Calculated properties

crystal, symmetry, case, functional, remark, result, experimental value
Ba2 Cu1 Li1, P4/mmm, -, DFT (r2SCAN), -, c-axis resistivity–mean free path product 23.18 10⁻¹⁶ Ω m², -
Ag1 Br4 Co1 Cu1, I-4, -, r²SCAN+rVV10, -, volume 26.5 Å3/atom, -
Bi1 Cu1 Na2, Cmcm, -, r²SCAN+D4, -, volume 25.2 Å3/atom, -
As1 Bi3 In4, P-43m, on the lattice of Ga4AsBi3, SevenNet-0 (machine-learned potential), without LO-TO splitting, highest phonon wavenumber at q = 0 (without LO–TO splitting) 225 cm-1, -
Nb1 Ni2, Immm, -, DFT (PBEsol), -, volume 12.6 Å3/atom, -
NaInBr4, I-4, -, r²SCAN+rVV10, -, harmonic mean of the directional hole effective masses 1.347 m₀, -
Ag1 Cs1 Mg1 Se2, Cmme, -, PET-OMat-S (machine-learned potential), -, Debye temperature from elastic wave velocities 136.9 K, -
Cl2 Hg1 Sb2 Se2, C2/m, +1.6% biaxial strain in the (001) plane, GW (G0W0@PBE), -, theoretical bandgap energy 1.52 eV, -
F4 Ta1, I4/mmm, "-3% biaxial strain in the (001) plane, other dimensions held", r²SCAN+D3(BJ), -, mean density of states in a window of roughly ±0.2 eV centred on EF 0.513 states/eV per atom; elastic strain energy 27.61 meV per atom; ⟨σ∥⟩ (tension positive) -11.99 GPa, -
Cd2 O1 S1, P3m1, at 1.5 GPa, DFT (r2SCAN), without LO-TO splitting, highest phonon wavenumber at q = 0 (without LO–TO splitting) 429 cm-1, -
Ge8 Pb1 Si3, P3m1, -, MS2, doubtful: it includes the strain energy of another functional's geometry, enthalpy of formation 0.15 eV/atom, -
SrLaCo2N2, P-4m2, on the lattice of SrLaRh2N2, TPSS, -, theoretical bandgap energy 0.00 eV, -
Hf2 Ru1, P4/mmm, on the lattice of Ta2Ru, GAM, without LO-TO splitting, highest phonon wavenumber at q = 0 (without LO–TO splitting) 243 cm-1, -
As1 Au1 Ge1, P3m1, -, optB86b-vdW, -, theoretical bandgap energy 0.00 eV, -
Ca3Sc2O6, I4/mmm, -, DFT (LDA), -, harmonic mean of the directional hole effective masses 1.157 m₀, -
Ga1 In1 S3, Cmc21, -3% uniaxial strain along [100], r²SCAN+D3(BJ)-ATM, -, volume 22.2 Å3/atom, -
Ag2 Ga2 La1 Sr1, P-3m1, +2.4% uniaxial strain along [11-20], DFT (PBEsol), without LO-TO splitting, highest phonon wavenumber at q = 0 (without LO–TO splitting) 163 cm-1, -
O3 W1, P4/nmm, "-3.6% biaxial strain in the (100) plane, other dimensions held", RS-DDH, -, theoretical bandgap energy 1.96 eV, unstrained O3 W1 (phase not stated): band gap = 2.6 eV (direct)
Al1 Cd1 Cu1 S3, Cm, +1% biaxial strain in the (001) plane, hybrid DFT (HSE06), -, volume 20.9 Å3/atom, -
C2 Cu1 Ga1 Zr4, P-6m2, -, DFT (PBEsol), -, theoretical bandgap energy 0.00 eV, -
scheelite-type LuVO4, I41/a, -, PET-OMat-S+D3(BJ) (machine-learned potential), -, volume 11.3 Å3/atom, "LuVO4 (I41/amd): volume = 12.80 Å³/atom (298 K, diffraction)"
Cu1 Ni1 Ru2, P4mm, on the lattice of Ru2PtNi, DFT (PBEsol), -, mean density of states in a window of roughly ±0.2 eV centred on EF 1.147 states/eV per atom; average electron speed at the Fermi level 3.307 10⁵ m/s; Drude plasma energy ħω_p averaged over directions 5.732 eV; free-carrier plasma energy in the ab plane 6.237 eV; unscreened plasma frequency along c 4.556 eV; (ρλ)_avg over directions 6.407 10⁻¹⁶ Ω m², -
PbCdSn2Se4, P2/m, -, DFT (r2SCAN), -, shortest Cd nearest-neighbour distance 2.925 Å; longest Cd bond length in the first coordination shell 2.926 Å, -
CaSnSSe, Pmm2, -, PET-OMat-S (machine-learned potential), -, compression modulus 42 GPa, -
Al1 As1 Cd1 Se1, R3m, -, hybrid DFT (HSE06), -, theoretical Eg^dir 1.962 eV, -
Ag1 H6 Li1 Na1 Rh1, F-43m, -, HISS, -, theoretical bandgap energy 4.20 eV, -
YSc2GaN4, R3m, -, PBEsol on HSE06 bands+SOC, -, "300 K electron mobility averaged over x, y and z 389.4 cm2/V·s; electron mobility (⊥ c, 300 K) 400.0 cm2/V·s; electron mobility parallel to c at 300 K 368.2 cm2/V·s; hole mobility at 300 K averaged over x, y and z 198.4 cm2/V·s; hole mobility perpendicular to the c axis at 300 K 96.93 cm2/V·s; c-axis hole mobility at 300 K 401.3 cm2/V·s", -
Al2 Ca1 O4, P21/m, -, DSH, -, theoretical bandgap energy 8.75 eV, -
Ga1 K1 S4 Sn1, I-4, +0.75% biaxial strain in the (001) plane, rev-vdW-DF2, -, elastic strain energy 0.400 meV per atom; ⟨σ∥⟩ (tension positive) 0.302 GPa, -
Be2 Mg1 S2 Se1, Cc, +2.4% uniaxial strain along [001], DFT (PBEsol), without LO-TO splitting, highest phonon wavenumber at q = 0 (without LO–TO splitting) 556 cm-1, -
I6 K2 Lu1 Tl1, R3, -, DFT (PBEsol), -, minimum optical phonon frequency ω_min at the Γ point (imaginary modes negative) 27.74 cm-1; mean clamped-ion dielectric constant 3.980; polarization-averaged long-wavelength refractive index 1.995; extraordinary minus ordinary refractive index 0.002, -
Au1 Cs2 Sb1, Cmcm, -, DD-r²SCANH+SOC, -, theoretical bandgap energy 1.98 eV, -